Simulation summary

At the r2SCAN+D4 level, orthorhombic CdGaNO (Pca2_1) shows an energy of formation of -0.96 eV per atom.
At the DFT-r2SCAN level, CsCl-type CdSc shows an energy of formation of -0.33 eV per atom.
At the DFT-r2SCAN level, orthorhombic MgO5Si2 (Pbam) shows an energy of formation of -2.90 eV per atom.
At the DFT-r2SCAN level, trigonal Ba2C2Rh (P-3m1) shows an energy of formation of -0.28 eV per atom.
At the DFT-r2SCAN level, rhombohedral Hf5N3Zn2 (R-3m) shows an energy of formation of -1.22 eV per atom.
At the r2SCANh level, Rb2VO3 (Cmce) shows an energy of formation of -2.32 eV per atom.
At the DFT-HSE06 level, orthorhombic Al5NaO12Ti2 (Pbam) shows an energy of formation of -3.09 eV per atom.
According to DFT-r2SCAN, ThTiO4 (I41/amd) has an energy of formation of -3.74 eV per atom.
At the DFT-r2SCAN level, tetragonal GeHgNa2Te4 (I-42m) shows an energy of formation of -0.51 eV per atom.
At the DFT-r2SCAN level, inverse spinel Ga2MgO4 (Imma) shows an energy of formation of -2.39 eV per atom.
According to DFT-r2SCAN, orthorhombic B2CoMo (Pnma) has an energy of formation of -0.35 eV per atom.
At the DFT-r2SCAN level, Pd4ZnAl3 (R3) shows an energy of formation of -0.81 eV per atom.
According to DFT-r2SCAN, tetragonal AlLiOY2 (P4/mmm) has an energy of formation of -1.50 eV per atom.
At the DFT-r2SCAN level, hexagonal AlScSi (P-62m) shows an energy of formation of -0.57 eV per atom.
According to DFT-r2SCAN, MgS2O7 (P-1) has an energy of formation of -1.79 eV per atom.
At the DFT-HSE06 level, rhombohedral B2InO6Y (R-3) shows an energy of formation of -2.69 eV per atom.
At the DFT-r2SCAN level, cubic GaHo4S3 (Pm-3m) shows an energy of formation of -1.92 eV per atom.
At the r2SCAN+rVV10 level, hexagonal HgSnSr (P6_3/mmc) shows an energy of formation of -0.65 eV per atom.
At the r2SCAN+rVV10 level, tetragonal Te4Zr (P4/mcc) shows an energy of formation of -0.66 eV per atom.
At the r2SCANh level, monoclinic GeSc2Te4 (C2/m) shows an energy of formation of -1.03 eV per atom.
At the DFT-HSE06 level, trigonal Cs2F6Sn (P-3m1) shows an energy of formation of -2.86 eV per atom.
At the DFT-r2SCAN level, rhombohedral Bi6MgO12 (R-3) shows an energy of formation of -1.22 eV per atom.
At the r2SCAN+rVV10 level, Cd2CP2O6Cl2·5H2O (P-1) shows an energy of formation of -1.32 eV per atom.
According to rev-vdW-DF2, β-CuSe has an energy of formation of -0.12 eV per atom. In experiments on it, the formation enthalpy is -36.8 kJ/mol (β, 298 K).
At the r2SCAN+rVV10 level, GdPb3 (Pm-3m) shows an energy of formation of -0.40 eV per atom. Experiment gives GdPb3 (Pm-3m) a formation enthalpy of -42.88 kcal/mol, or -0.4649 eV/atom (AuCu3 type, 298 K, DTA).
At the r2SCAN+rVV10 level, Sn4P3 (R-3m) shows an energy of formation of -0.05 eV per atom.
At the DFT-r2SCAN level, SrCa2WN4 (Pbca) shows an energy of formation of -1.25 eV per atom.
At the r2SCAN+rVV10 level, AgBiCl6Cs2 double perovskite (Fm-3m) shows an energy of formation of -1.64 eV per atom.
According to optB86b-vdW, CrB-type PdZr has an energy of formation of -0.67 eV per atom. Measurements on PdZr (Cm) find a formation enthalpy of -122.6 kJ/mol (high-temperature mixing calorimetry at 1400 K).
At the optB88-vdW level, β-AlCo shows an energy of formation of -0.61 eV per atom. As measured, it has a formation enthalpy of -26.4 kcal/mol (298 K).
At the DFT-r2SCAN level, tetragonal CoRu6Si (P4/mmm) shows an energy of formation of 0.06 eV per atom.
At the DFT-r2SCAN level, hexagonal AsFeTi (P-62m) shows an energy of formation of -0.68 eV per atom.